Computed values

| Formula | Symmetry | System | experiment | Theory | Remark | Result |
|---|---|---|---|---|---|---|
| HgPbS2 | Cm | - | - | PET-OMat-S (machine-learned potential) | - | energy of formation -0.24 eV per atom |
| Mg3Cu2ZnO6 | Pm | - | - | rVV10 | - | lowest optical phonon at the zone centre (negative if imaginary) 31.87 cm⁻¹ |
| CdMg2Se4Zn | P-4m2 | - | - | PBEsol | - | energy of formation -0.90 eV per atom |
| Cu2S3SeSnZn | P1 | - | - | r²SCAN+SOC | doubtful: it includes the strain energy of another functional's geometry | energy of formation -0.56 eV per atom |
| VAu | Pmma | on the lattice of VPt | - | HSE06 | - | lowest optical phonon at the zone centre (negative if imaginary) 84.60 cm⁻¹ |
| NRu2Zr | Cmmm | - | - | HISS | doubtful: the k-mesh, or the interpolation on it, may be too coarse | lowest optical phonon at the zone centre (negative if imaginary) -72.72 cm⁻¹ |
| Cu2GeSe3 | Cmc2_1 | - | Cu2GeSe3 (Cc): formation enthalpy -170 kJ/mol (at 298 K, by electromotive force measurements) | vdW-DF2 | - | energy of formation -0.26 eV per atom |
| BaO3Pt | Cmcm | - | - | r²SCAN | - | volume 13.8 Å³ per atom |
| GaO4Ta | F-43m | - | GaO4Ta (P2/c): band gap 4.61 eV (powder, diffuse reflectance) | MS-B86bl | - | calculated band gap 5.38 eV |
| Hg2MgSeTe2 | Imm2 | pressure: 3 GPa | - | r²SCAN | without LO-TO splitting | top optical phonon 304 cm⁻¹ |
| SnGe8Pb3 | Pmm2 | at 1.5 GPa | - | HSE06 | - | calculated band gap 0.00 eV |
| InAlO2 | Pna21 | - | - | PBEsol | - | lowest optical phonon at the zone centre (negative if imaginary) 27.87 cm⁻¹; mean electronic relative permittivity 5.934; long-wavelength refractive index (mean over directions) 2.436 |